DFT results

Q: What does r2SCAN meta-GGA give for MoC (space group F-43m)?
A: The energy of formation is 0.36 eV/atom.
Experiment gives MoC (phase not stated) a formation enthalpy of -28.5 kJ/mol (298.15 K).

Q: What does r2SCAN meta-GGA give for RbCdSbCl6 (space group P312)?
A: The volume is 32.8 Å³/atom.

Task: estimate the MACE-MPA-0 (machine-learned potential) result for TaCo2 (space group Fd-3m) (at a pressure of 12 GPa).
Answer: volume 12.2 Å³/atom
Measurements on TaCo2 (Fd-3m) at ambient pressure find a volume of 12.59 Å³/atom (diffraction).

Task: estimate the DFT (PBEsol) result for LiVPO5 (space group Aem2).
Answer: energy of formation -2.39 eV/atom

Q: What does r2SCAN meta-GGA give for TaPtCu2 (space group Pmmn)?
A: The energy of formation is -0.29 eV/atom.

Q: What does WC give for MgZrTe2 (space group P63/mmc) (remark: doubtful)?
A: The hole mass (harmonic mean over directions) is 1.091 m_e.

Task: estimate the vdW-DF2 result for Ag12In3Sn (space group P4/mmm).
Answer: calculated band gap 0.00 eV

Task: estimate the optB88-vdW result for Cu3Ag3Sn2Bi2 (space group Pm).
Answer: calculated band gap 0.00 eV

Q: What does r²SCAN+SOC give for Hf3ZrBi2P2 (space group P3m1)?
A: The density of states within about 0.2 eV of the Fermi level is 0.228 states/eV per atom.

Task: estimate the HSE12 result for UCu2Si2 (space group I4/mmm).
Answer: largest spin moment on one atom 2.536 μB
Measurements on it find an ordered moment of 2 μB (for U, neutron powder diffraction).

Task: estimate the HSE06 hybrid DFT result for Ni3AgCu2In2 (space group R3m) (remark: doubtful: it includes the strain energy of another functional's geometry).
Answer: energy of formation 0.01 eV/atom

Task: estimate the BEEF-vdW result for Co2PdSi2 (space group P3m1).
Answer: net moment 0.24 μB/atom

Q: What does HISS give for C34H44 (space group P-1) (at a pressure of 0.5 GPa)?
A: The calculated smallest direct gap is 2.298 eV.

Task: estimate the DFT (PBEsol) result for LiAgCrO4 (space group I-4) (uniaxial ε_[001] = +3.6%, ε⊥ = 0).
Answer: median energy of the optical transitions 4.276 eV, energy relative to the unstrained cell 3.096 meV/atom and uniaxial stress, positive in tension 2.264 GPa

Q: What does DFT (PBEsol) give for Ga3Al3Sb2PAs3 (space group Cm) (-3% uniaxial strain parallel to [100])?
A: The mean electron mass is 0.23 m_e.

Task: estimate the HSE06 hybrid DFT result for GaAlO3 (space group R3m).
Answer: calculated band gap 4.80 eV
As measured, GaAlO3 (alloy, R-3c) has a band gap of 6.45 eV (film, XPS energy-loss onset).

Task: estimate the HSE06 hybrid DFT result for Pd5PbAs (space group P4/mmm) (-2.4% biaxial strain in the (001) plane).
Answer: calculated band gap 0.00 eV

Task: estimate the r²SCAN-L result for Ti4NbN4 (space group I4/m).
Answer: calculated band gap 0.00 eV

Q: What does GW (G0W0 from r²SCAN) give for BeCu2GeS4 (space group I-4) (under biaxial strain of -0.5% in the (001) plane)?
A: The onset of strong absorption (10 per μm) is 2.636 eV, the reflectance at 589 nm is 25.39 %, the refractive index at 589 nm is 3.031, the extinction coefficient at 589 nm is 0.010, the refractive index at 193 nm is 2.478 and the extinction coefficient at 193 nm is 1.651.

Task: estimate the HSE06+D3 result for LuHI2 (space group P63/mmc) (uniaxial ε_[11-20] = +1.6%, ε⊥ = 0) (remark: doubtful: the cell may not be fully relaxed).
Answer: uniaxial stress, positive in tension 1.217 GPa

Q: What does DFT (PBEsol) give for Nb2AuC (space group P63/mmc) (under biaxial strain of +1% in the (11-20) plane)?
A: The density of states within about 0.2 eV of the Fermi level is 0.512 states/eV per atom, the energy relative to the unstrained cell is 2.884 meV/atom and the mean in-plane stress, positive in tension is 3.413 GPa.

Task: estimate the DFT (PBEsol) result for Ti4SnSiN2 (space group P-6m2).
Answer: volume 13.0 Å³/atom

Task: estimate the HSE06 hybrid DFT result for Pd7Cd (space group Fm-3m) (under biaxial strain of +1.2% in the (110) plane).
Answer: calculated band gap 0.00 eV

Q: What does MACE-MPA-0 (machine-learned potential) give for ScWCr (space group Imma)?
A: The lowest optical phonon at the zone centre (negative if imaginary) is -36.93 cm⁻¹.

Task: estimate the HSE06 hybrid DFT result for Nb2MoReTe8 (space group P3m1) (remark: doubtful: it includes the strain energy of another functional's geometry).
Answer: energy of formation -0.33 eV/atom

Q: What does HSE06 hybrid DFT give for In4Ga3AlSb8 (space group P-4m2) (remark: doubtful)?
A: The extinction coefficient at 589 nm is 0.888 and the refractive index at 193 nm is 0.791.

Task: estimate the HSE06+D3 result for LiTlO (space group Pmmn).
Answer: calculated smallest direct gap 1.677 eV

Q: What does AM05 give for K4Pt2Te3Se (space group Cm) (+1.6% biaxial (100) strain at constant perpendicular cell length)?
A: The calculated smallest direct gap is 1.045 eV.

Task: estimate the M06-HF result for La2NTeF (space group C2/m).
Answer: calculated smallest direct gap 7.332 eV

Q: What does DFT (PBEsol) give for ordered Mg0.5Zn0.5Se (space group R3m) (under biaxial strain of +0.8% in the (10-10) plane)?
A: The volume is 24.4 Å³/atom.

Task: estimate the rVV10 result for C12H24N2Te2 (space group P-1).
Answer: calculated smallest direct gap 0.888 eV

Q: What does mBEEF give for C34H20F4O2 (space group P-1)?
A: The calculated smallest direct gap is 1.238 eV.